First-principles data

Task: estimate the PBEsol result for FeAl [Pm-3m] (+2% biaxial strain in the (110) plane).
Answer: ρ 5.803 g cm⁻³, mean nearest-neighbor separation 2.463 Å, minimum first-shell distance around Al 2.463 Å and maximum distance from Al to its first-shell neighbors 2.513 Å
When unstrained FeAl (Pm-3m) is measured, the density is 5.56 g/cm³.

Q: What does PBEsol give for HfSiSe [P4/nmm]?
A: The ρ is 8.994 g cm⁻³, the mean nearest-neighbor separation is 2.659 Å, the unit-cell parameter a is 3.574 Å, the lattice parameter c is 8.256 Å and the mean Se-site bond distance (CN = 5) is 2.783 Å.
Measurements on HfSiSe (P4/nmm) find a density of 8.65 g/cm³ (tetragonal, X-ray density) and a = 3.63, c = 8.32 Å (tetragonal).

Task: estimate the rVV10 result for NbSTe [P-6m2].
Answer: ρ 5.931 g cm⁻³, mean nearest-neighbor separation 2.681 Å, unit-cell parameter a 3.503 Å, lattice parameter c 13.31 Å and mean Nb-site bond distance (CN = 6) 2.681 Å

Task: estimate the PBEsol result for rock-salt indium nitride.
Answer: ρ 8.509 g cm⁻³, mean nearest-neighbor separation 2.325 Å, unit-cell parameter a 4.650 Å and mean In-site bond distance (CN = 6) 2.325 Å
In experiments on InN (wurtzite, P63mc), the density is 6.88 g/cm³ (300 K).

Q: What does rev-vdW-DF2 give for BSb (boron antimonide) [P63/mmc]?
A: The ρ is 4.703 g cm⁻³, the mean nearest-neighbor separation is 2.152 Å, the unit-cell parameter a is 3.728 Å and the mean Sb-site bond distance (CN = 3) is 2.152 Å.

Task: estimate the PBE result for HfO2 [Pca21] (at 8 GPa).
Answer: ρ 10.60 g cm⁻³, mean nearest-neighbor separation 2.058 Å and shortest distance between hafnium and a neighbouring atom 2.029 Å
In the lab, HfO2 (phase not stated) at ambient pressure shows a density of 10 g/cm³.

Q: What does r2SCAN give for Ge3Mo2Si5W2 [Amm2]?
A: The ρ is 9.053 g cm⁻³, the mean nearest-neighbor separation is 2.605 Å, the unit-cell parameter a is 9.195 Å, the unit-cell parameter b is 4.605 Å, the lattice parameter c is 7.952 Å and the mean W-site bond distance (CN = 10) is 2.646 Å.

Q: What does PBEsol give for BaO6SnSrZr [F-43m] (-1.2% equibiaxial strain in (001))?
A: The ρ is 6.391 g cm⁻³, the mean nearest-neighbor separation is 2.209 Å, the minimum first-shell distance around O is 2.029 Å, the maximum distance from O to its first-shell neighbors is 2.082 Å and the perpendicular strain ε⊥ along the (001) normal is 0.706 %.

Task: estimate the PBEsol result for Co3IrSi8 [C2/m].
Answer: ρ 6.254 g cm⁻³, mean nearest-neighbor separation 2.303 Å, unit-cell parameter a 12.64 Å, unit-cell parameter b 3.795 Å, lattice parameter c 6.650 Å and angle β between the conventional lattice vectors a and c 98.78 degrees

Q: What does PBE+D3(BJ) give for SSe4TeZr3 [P3m1]?
A: The ρ is 5.633 g cm⁻³, the mean nearest-neighbor separation is 2.676 Å, the unit-cell parameter a is 3.731 Å, the lattice parameter c is 18.32 Å and the mean Zr-site bond distance (CN = 6) is 2.698 Å.

Q: What does PBEsol give for InC [Fm-3m]?
A: The ρ is 7.780 g cm⁻³, the mean nearest-neighbor separation is 2.383 Å, the unit-cell parameter a is 4.766 Å and the mean In-site bond distance (CN = 6) is 2.383 Å.

Task: estimate the PBE result for I6Rb2W [Fm-3m].
Answer: ρ 4.837 g cm⁻³, mean nearest-neighbor separation 3.053 Å, unit-cell parameter a 11.53 Å and average first-shell bond length around the I site 2.760 Å

Task: estimate the PBE result for Mo2ZrN3 [P-3m1].
Answer: ρ 8.418 g cm⁻³, mean nearest-neighbor separation 2.173 Å, unit-cell parameter a 2.996 Å and mean Mo-site bond distance (CN = 6) 2.180 Å

Task: estimate the rev-vdW-DF2 result for PbMgSSe [P-6m2].
Answer: ρ 4.353 g cm⁻³, mean nearest-neighbor separation 2.586 Å, unit-cell parameter a 4.725 Å and mean Mg-site bond distance (CN = 4) 2.670 Å

Task: estimate the PBE result for BaCsI3 [Pm-3m].
Answer: ρ 3.457 g cm⁻³, mean nearest-neighbor separation 3.675 Å, unit-cell parameter a 6.787 Å and mean Ba-site bond distance (CN = 6) 3.394 Å
As measured, BaCsI3 (phase not stated) has a density of 4.8 g/cm³ (single crystal, Eu-doped).

Task: estimate the PBEsol result for Nb3SbSnTi3 [R3].
Answer: ρ 7.807 g cm⁻³, mean nearest-neighbor separation 2.671 Å, unit-cell parameter a 7.406 Å, lattice parameter c 8.904 Å and mean Ti-site bond distance (CN = 14) 3.030 Å

Task: estimate the PBEsol result for Fe2Ni [P-3m1].
Answer: ρ 8.592 g cm⁻³, mean nearest-neighbor separation 2.481 Å, unit-cell parameter a 2.482 Å, lattice parameter c 6.174 Å and mean Fe-site bond distance (CN = 3) 2.481 Å

Task: estimate the r2SCAN result for SiSn5 [P3m1].
Answer: ρ 5.285 g cm⁻³, mean nearest-neighbor separation 2.719 Å, unit-cell parameter a 4.512 Å, lattice parameter c 11.08 Å and mean Sn-site bond distance (CN = 4) 2.783 Å

Task: estimate the PBE result for α-PbO2-type magnesium fluoride.
Answer: ρ 3.097 g cm⁻³, mean nearest-neighbor separation 1.990 Å, unit-cell parameter a 4.648 Å, unit-cell parameter b 5.627 Å, lattice parameter c 5.109 Å and mean Mg-site bond distance (CN = 6) 2.020 Å
Experiment gives MgF2 (sellaite, rutile type, P42/mnm) a density of 3.177 g/cm³ (291 K, X-ray diffraction).

Task: estimate the PBEsol result for VCoGe [P63/mmc].
Answer: ρ 8.359 g cm⁻³, mean nearest-neighbor separation 2.409 Å, unit-cell parameter a 4.079 Å, lattice parameter c 5.033 Å and mean V-site bond distance (CN = 14) 2.648 Å

Q: What does PBEsol give for Ca2MoNiO6 [Fm-3m]?
A: The ρ is 4.821 g cm⁻³, the mean nearest-neighbor separation is 2.066 Å, the unit-cell parameter a is 7.696 Å and the mean Ca-site bond distance (CN = 12) is 2.721 Å.

Task: estimate the PBEsol result for Fe2Ga [Cmmm].
Answer: ρ 8.481 g cm⁻³, mean nearest-neighbor separation 2.389 Å, unit-cell parameter a 4.044 Å, unit-cell parameter b 7.012 Å, lattice parameter c 2.505 Å and mean Ga-site bond distance (CN = 14) 2.630 Å

Task: estimate the r2SCAN result for K3NaO6W2 [P-3].
Answer: ρ 4.104 g cm⁻³, mean nearest-neighbor separation 2.092 Å, unit-cell parameter a 6.265 Å, lattice parameter c 7.190 Å and mean W-site bond distance (CN = 3) 1.786 Å

Q: What does rev-vdW-DF2 give for PdReS4 [P2/m]?
A: The ρ is 6.593 g cm⁻³, the mean nearest-neighbor separation is 2.384 Å, the unit-cell parameter a is 5.111 Å, the unit-cell parameter b is 3.286 Å, the lattice parameter c is 6.322 Å and the angle β between the conventional lattice vectors a and c is 93.47 degrees.

Task: estimate the r2SCAN result for CdHg3O6Zn2 [P3m1].
Answer: ρ 8.515 g cm⁻³, mean nearest-neighbor separation 2.076 Å, unit-cell parameter a 3.425 Å, lattice parameter c 18.06 Å and mean O-site bond distance (CN = 4) 2.166 Å

Q: What does r2SCAN give for Mg3SeTe2 [C222]?
A: The ρ is 4.075 g cm⁻³, the mean nearest-neighbor separation is 2.727 Å, the unit-cell parameter a is 4.398 Å, the unit-cell parameter b is 7.348 Å, the lattice parameter c is 10.27 Å and the mean Mg-site bond distance (CN = 4) is 2.757 Å.

Task: estimate the PBEsol result for half-Heusler FeSbTa (-1% equibiaxial strain in (001)).
Answer: ρ 11.83 g cm⁻³, mean nearest-neighbor separation 2.538 Å, minimum first-shell distance around Ta 2.538 Å, maximum distance from Ta to its first-shell neighbors 2.538 Å and perpendicular strain ε⊥ along the (001) normal 0.642 %

Task: estimate the r2SCAN+rVV10 result for ordered PbS0.25Se0.75 [Pmm2] (Pm starting geometry).
Answer: ρ 8.013 g cm⁻³, mean nearest-neighbor separation 3.002 Å, unit-cell parameter a 4.309 Å, unit-cell parameter b 12.22 Å, lattice parameter c 4.319 Å and shortest distance between lead and a neighbouring atom 2.943 Å

Task: estimate the PBEsol result for HgCd2SeTe2 [P3m1].
Answer: ρ 6.499 g cm⁻³, mean nearest-neighbor separation 2.728 Å, unit-cell parameter a 4.510 Å, lattice parameter c 11.02 Å and mean Cd-site bond distance (CN = 4) 2.743 Å

Task: estimate the PBE result for O9Pb2SnZr3 [P4/mmm].
Answer: ρ 7.192 g cm⁻³, mean nearest-neighbor separation 2.263 Å, unit-cell parameter a 4.183 Å, lattice parameter c 12.55 Å and mean Zr-site bond distance (CN = 6) 2.091 Å

Q: What does PBEsol give for CaP2Zn2 [P-3m1]?
A: The ρ is 4.167 g cm⁻³, the mean nearest-neighbor separation is 2.507 Å, the unit-cell parameter a is 3.988 Å, the lattice parameter c is 6.735 Å and the mean P-site bond distance (CN = 4) is 2.433 Å.
When it is measured, a = 4.038, c = 6.836 Å (trigonal P-3m1 Zintl phase, powder X-ray diffraction refinement).

Task: estimate the r2SCAN result for cubic BaSi2 [P4132].
Answer: ρ 4.205 g cm⁻³, mean nearest-neighbor separation 2.765 Å, unit-cell parameter a 6.736 Å and mean Ba-site bond distance (CN = 8) 3.400 Å
As measured, it has a = 6.715 Å (SrSi2 type). As measured, BaSi2 (orthorhombic BaSi2 type, Pnma) has a density of 3.68 g/cm³.